Simulation summary

With vdW-DF3-opt2, we obtain for orthorhombic In2Eu3P4 (Pnnm) a lattice constant a of 6.439 Å, a lattice constant b of 15.867 Å and a lattice constant c of 4.287 Å. Experiment gives it a = 6.699, b = 16.097, c = 4.271 Å (90 K, diffraction, on the paper's own axes).

With LAK, we obtain for TlBiTe2 (R-3m) a lattice constant a of 4.679 Å and a lattice constant c of 24.655 Å. In the lab, TlBiTe2 (R-3m) shows a = 4.509, c = 23.13 Å (F5_1).

With PBEsol, we obtain for inverse spinel magnesium indium sulfide (Imma) a lattice constant a of 7.623 Å, a lattice constant b of 7.545 Å and a lattice constant c of 10.684 Å.

With HSEsol, we obtain for CaBi2 (Cmcm) a lattice constant a of 4.734 Å, a lattice constant b of 16.895 Å and a lattice constant c of 4.485 Å. As measured, it has a = 4.696, b = 17.081, c = 4.611 Å (orthorhombic ZrSi2 type, 300 K, powder XRD, on the paper's own axes).

Calculations on antifluorite sodium selenide with r²SCAN+D4 yield a lattice constant a of 6.765 Å. Measurements on it find a = 6.809 Å (antifluorite).

With r²SCAN+D3, we obtain for cubic Sc2ZnS4 (Fd-3m) a lattice constant a of 10.438 Å. Experimentally, it has a = 10.483 Å (spinel).

Calculations on Rh2S3 (Pbcn) with MS2 yield a lattice constant a of 8.507 Å, a lattice constant b of 6.004 Å and a lattice constant c of 6.171 Å. Experimentally, it has a = 8.462, b = 5.985, c = 6.138 Å (diffraction, on the paper's own axes).

With SCAN, we obtain for 211 MAX phase vanadium aluminum carbide a lattice constant a of 2.882 Å and a lattice constant c of 13.050 Å. In the lab, it shows a = 2.91, c = 13.19 Å (MAX phase).

With B3LYP, we obtain for Heusler AlVMn2 (Fm-3m) a lattice constant a of 6.220 Å. When it is measured, a = 5.875 Å (L21).

Calculations on calcite-type VBO3 (R-3c) with vdW-DF3-opt2 yield a lattice constant a of 4.618 Å and a lattice constant c of 14.442 Å. Experimentally, it has a = 4.573, c = 14.32 Å (diffraction).

Calculations on η-Ni3Ti with BLYP yield a lattice constant a of 5.175 Å and a lattice constant c of 8.456 Å. In the lab, it shows a = 5.11, c = 8.33 Å (DO24).

With LAK, we obtain for beta-MnS (F-43m) a lattice constant a of 5.631 Å. Experiment gives it a = 5.6 Å (zincblende, 298 K, red form).

With r²SCANh, we obtain for beta-K3AlF6 (I4/m) a lattice constant a of 13.239 Å and a lattice constant c of 8.555 Å.

Calculations on tetragonal BaMn2As2 (barium manganese arsenide) (I4/mmm) with optB88-vdW yield a lattice constant a of 4.083 Å and a lattice constant c of 13.294 Å. In the lab, BaMn2As2 (I4/mmm) shows a = 4.169, c = 13.473 Å (tetragonal ThCr2Si2-type, single crystal, 293 K, single-crystal x-ray diffraction).

With vdW-DF3-opt2, we obtain for LaCu2 (P6/mmm) a lattice constant a of 4.308 Å and a lattice constant c of 3.804 Å. Experimentally, it has a = 4.346, c = 3.807 Å (diffraction).

With optB86b-vdW, we obtain for Heusler SnMnPd2 a lattice constant a of 6.368 Å. Experimentally, it has a = 6.383 Å (polycrystal, X-ray diffraction).

Calculations on Pd (palladium) with HSEsol yield a lattice constant a of 3.868 Å. In the lab, it shows a = 3.89 Å (cubic).

With BLYP, we obtain for trigonal FeBr2 (iron(II) bromide) (P-3m1) (remark: it relaxed far from the starting structure) a lattice constant a of 3.851 Å and a lattice constant c of 10.868 Å. Measurements on FeBr2 (P-3m1) find a = 3.772 Å (CdI2 type).

Calculations on Cu3SbSe4 (I-42m) with rVV10 yield a lattice constant a of 5.765 Å and a lattice constant c of 11.513 Å. When Cu3SbSe4 (I-42m) is measured, a = 5.654, c = 11.256 Å (tetragonal).

Calculations on monoclinic MnPS3 (manganese phosphorus trisulfide) (C2/m) with vdW-DF-cx yield a lattice constant a of 5.976 Å, a lattice constant b of 10.364 Å, a lattice constant c of 6.695 Å and a cell angle β of 107.07 degrees. When it is measured, a = 6.078, b = 10.533, c = 6.789 Å (monoclinic layered, single crystal, single-crystal XRD, on the paper's own axes).

Calculations on AlB2-type VB2 (P6/mmm) with vdW-DF3-opt2 yield a lattice constant a of 2.986 Å and a lattice constant c of 3.014 Å. In experiments on it, a = 2.998, c = 3.056 Å (C32, V-rich).

Calculations on sulvanite copper niobium selenide with HSEsol yield a lattice constant a of 5.640 Å. In experiments on it, a = 5.654 Å (powder).

With PBE, we obtain for CoGa2O4 (Imma) a lattice constant a of 5.838 Å, a lattice constant b of 6.007 Å and a lattice constant c of 8.482 Å.

Calculations on NiO (Fm-3m) with HSE06+D3 (remark: D3 may have made this false) yield a lattice constant a of 4.154 Å. When it is measured, a = 4.168 Å (NaCl type, defective or distorted structure).